Simulation summary

| Crystal | Space group | Case | Functional | Remark | Result | observed |
|---|---|---|---|---|---|---|
| TiNbMo$_2$N$_4$ | P-3m1 | - | v2-sregTM | doubtful: the average over energy may be far from the value at the Fermi level itself, and can even change the other way | density of states within about 0.4 eV of the Fermi level 0.544 states/eV per atom | - |
| C11H6ClO3P | P-1 | at 1.5 GPa | rVV10 | - | volume 10.2 Å³/atom | C11H6ClO3P (P-1) at ambient pressure: volume = 11.48 Å³/atom (143 K, diffraction) |